Within PET-OMAD-S (machine-learned potential), Pb3Se2Te (Immm) is found to have a volume of 30 Å³ per atom.
As measured, GaInO3 (P63/mmc) has a volume of 11.42 Å³/atom (diffraction). GaInO3 (R32) was studied in DFT (r2SCAN), where its volume equals 11 Å³ per atom.